Nb$_{10}$Si$_7$ (P-31m, no. 162); r2SCAN; modulus of rigidity (G) 115 GPa; elastic modulus 288 GPa; Poisson ratio 0.26; mass per unit volume 6.88 g/cc; inverse volume compressibility 198 GPa; universal elastic anisotropy index 0.18
Al$_3$Ni$_2$Y (P6/mmm, no. 191); r2SCAN; modulus of rigidity (G) 78.5 GPa; elastic modulus 194 GPa; Poisson ratio 0.24; mass per unit volume 5.07 g/cc; inverse volume compressibility 123 GPa; universal elastic anisotropy index 0.06
FeTa$_2$ (I4/mmm, no. 139); r2SCAN; modulus of rigidity (G) 84.7 GPa; elastic modulus 224 GPa; Poisson ratio 0.32; mass per unit volume 14.7 g/cc; inverse volume compressibility 207 GPa; universal elastic anisotropy index 0.14
Y$_3$O$_2$F$_5$ (Pnma, no. 62); r2SCAN; modulus of rigidity (G) 52.0 GPa; elastic modulus 135 GPa; Poisson ratio 0.29; mass per unit volume 5.04 g/cc; inverse volume compressibility 109 GPa; universal elastic anisotropy index 0.38
PdEu (Cmcm, no. 63); r2SCAN; modulus of rigidity (G) 23.3 GPa; elastic modulus 61.3 GPa; Poisson ratio 0.31; mass per unit volume 8.64 g/cc; inverse volume compressibility 54.7 GPa; universal elastic anisotropy index 0.41
GaIr$_2$Ca$_2$ (Immm, no. 71); r2SCAN; modulus of rigidity (G) 43.1 GPa; elastic modulus 113 GPa; Poisson ratio 0.31; mass per unit volume 8.70 g/cc; inverse volume compressibility 96.0 GPa; universal elastic anisotropy index 0.74
Ir$_2$Rh$_2$FeY$_2$B$_4$ (Fmmm, no. 69); r2SCAN; modulus of rigidity (G) 115 GPa; elastic modulus 291 GPa; Poisson ratio 0.27; mass per unit volume 10 g/cc; inverse volume compressibility 205 GPa; universal elastic anisotropy index 0.26
BaAl2Ge2 (I4/mmm); r2SCAN; modulus of rigidity (G) 23.7 GPa; elastic modulus 61.6 GPa; Poisson ratio 0.30; mass per unit volume 4.70 g/cc; inverse volume compressibility 49.6 GPa; universal elastic anisotropy index 0.52
Ti2Cu3Si (P63/mmc); r2SCAN; modulus of rigidity (G) 95.1 GPa; elastic modulus 238 GPa; Poisson ratio 0.25; mass per unit volume 6.56 g/cc; inverse volume compressibility 161 GPa; universal elastic anisotropy index 0.01
Ir$_5$Ru$_2$Cr (Fmm2, no. 42); r2SCAN; modulus of rigidity (G) 171 GPa; elastic modulus 437 GPa; Poisson ratio 0.28; mass per unit volume 18.2 g/cc; inverse volume compressibility 330 GPa; universal elastic anisotropy index 0.30
LiFeSe$_2$O$_6$ (I-42d, no. 122); r2SCAN+U; modulus of rigidity (G) 24.8 GPa; elastic modulus 63.0 GPa; Poisson ratio 0.27; mass per unit volume 3.68 g/cc; inverse volume compressibility 44.5 GPa; universal elastic anisotropy index 1.6
alpha-Ti (P6$_3$/mmc, no. 194); r2SCAN; modulus of rigidity (G) 53.6 GPa; elastic modulus 139 GPa; Poisson ratio 0.30; mass per unit volume 4.59 g/cc; inverse volume compressibility 118 GPa; universal elastic anisotropy index 0.03; vs expt.: shear modulus = 45 GPa, Young's modulus = 120 GPa (typical value), Poisson's ratio = 0.32 (polycrystal, 295 K), density = 4.5 g/cm³ (wire), bulk modulus = 107.3 GPa (α (hcp), 298 K, derived from measured elastic constants)
ZnCu$_2$MgLa (I-4m2, no. 119); r2SCAN; modulus of rigidity (G) 20.5 GPa; elastic modulus 55.8 GPa; Poisson ratio 0.36; mass per unit volume 6.11 g/cc; inverse volume compressibility 68.4 GPa; universal elastic anisotropy index 1.1
SnNi$_5$Y$_{12}$ (Immm, no. 71); r2SCAN; modulus of rigidity (G) 26.6 GPa; elastic modulus 69.4 GPa; Poisson ratio 0.30; mass per unit volume 5.48 g/cc; inverse volume compressibility 59.0 GPa; universal elastic anisotropy index 0.16
Cu$_2$SiP$_2$ (I-42d, no. 122); r2SCAN; modulus of rigidity (G) 50.3 GPa; elastic modulus 131 GPa; Poisson ratio 0.30; mass per unit volume 4.61 g/cc; inverse volume compressibility 112 GPa; universal elastic anisotropy index 0.28
Heusler SnTiFe$_2$; r2SCAN; modulus of rigidity (G) 74.5 GPa; elastic modulus 188 GPa; Poisson ratio 0.26; mass per unit volume 8.01 g/cc; inverse volume compressibility 132 GPa; universal elastic anisotropy index 0.37
Al$_4$CuNi$_2$Co (R-3m, no. 166); r2SCAN; modulus of rigidity (G) 94.0 GPa; elastic modulus 237 GPa; Poisson ratio 0.26; mass per unit volume 6.04 g/cc; inverse volume compressibility 163 GPa; universal elastic anisotropy index 1.1
GaZn$_4$Ba$_2$Si$_3$ (P-4m2, no. 115); r2SCAN; modulus of rigidity (G) 35.3 GPa; elastic modulus 89.2 GPa; Poisson ratio 0.26; mass per unit volume 5.51 g/cc; inverse volume compressibility 63.2 GPa; universal elastic anisotropy index 0.15
NaP$_7$ (I4$_1$/acd, no. 142); r2SCAN; modulus of rigidity (G) 10.6 GPa; elastic modulus 26.7 GPa; Poisson ratio 0.26; mass per unit volume 2.08 g/cc; inverse volume compressibility 18.1 GPa; universal elastic anisotropy index 0.75
KBa4Bi3O (I4/mcm); r2SCAN+rVV10; modulus of rigidity (G) 18.0 GPa; elastic modulus 44.2 GPa; Poisson ratio 0.23; mass per unit volume 6.06 g/cc; inverse volume compressibility 27.0 GPa; universal elastic anisotropy index 0.09
Sr$_3$Li$_4$Si$_2$N$_6$ (C2/m, no. 12); r2SCAN; modulus of rigidity (G) 67.0 GPa; elastic modulus 164 GPa; Poisson ratio 0.22; mass per unit volume 3.91 g/cc; inverse volume compressibility 97.4 GPa; universal elastic anisotropy index 0.29
Ba2IrCuGa6 (R-3m); r2SCAN; modulus of rigidity (G) 31.2 GPa; elastic modulus 81.5 GPa; Poisson ratio 0.31; mass per unit volume 7.14 g/cc; inverse volume compressibility 70.4 GPa; universal elastic anisotropy index 1.6
Dy5Co2B6 (R-3m); r2SCAN; modulus of rigidity (G) 77.4 GPa; elastic modulus 187 GPa; Poisson ratio 0.21; mass per unit volume 8.54 g/cc; inverse volume compressibility 103 GPa; universal elastic anisotropy index 0.63
AuNi$_4$Sc (F-43m, no. 216); r2SCAN; modulus of rigidity (G) 85.4 GPa; elastic modulus 221 GPa; Poisson ratio 0.29; mass per unit volume 10.2 g/cc; inverse volume compressibility 179 GPa; universal elastic anisotropy index 0.05